C26H17F2NO4 (P-1): calculated and measured properties

Volume
- calculated, SevenNet-l3i5+D3(BJ) (machine-learned potential): 9.62 Å³/atom
- calculated, rVV10: 9.691 Å³/atom
- experiment: 10.11 Å³/atom (173 K, diffraction)